First-principles data

HSE06 hybrid DFT run on B7NP6 (I-4m2), -3.6% uniaxial deformation along [001] finished: mean atomic volume = 10.4 A^3/atom
PET-MAD-S 1.6+D3(BJ) (machine-learned potential) run on HfPtS2Se2 (Cm) finished: mean atomic volume = 22.0 A^3/atom
PET-OMat-S (machine-learned potential) run on MgSc2Pd3 (P4/mmm) finished: mean atomic volume = 17.6 A^3/atom
rev-vdW-DF2 run on GaAl3AsSb3 (Amm2), 4 GPa finished: mean atomic volume = 26.7 A^3/atom
DFT (PBEsol) run on Mg3Ni4Pd2Sb3 (Imm2) finished: mean atomic volume = 15.1 A^3/atom
HSE06 hybrid DFT run on B2NAs (Pmn2_1) finished: mean atomic volume = 9.4 A^3/atom
PET-OMAD-S (machine-learned potential) run on SrBrCl (F-43m) finished: mean atomic volume = 30.0 A^3/atom
PBEsol+D3 run on InS (Pnnm) (remark: doubtful: it relaxed to a cell whose proportions differ from the given one's by over 8%) finished: mean atomic volume = 22.2 A^3/atom; vs lab value: volume 23.29 Å³/atom (diffraction)